Computed values

- alpha-GeS, two-dimensional structure, 1 layer: PBE0@PBE conduction band minimum below the vacuum level 2.71 eV; vs observed: GeS (Pnma): electron affinity = 4.11 eV (photoemission ionisation energy minus band gap)
- R-Nb₂O₅ (100), 19.4 Å film: HSE06@PBE conduction band minimum below the vacuum level 3.68 eV; vs observed: Nb2O5 (phase not stated): electron affinity = 4.33 eV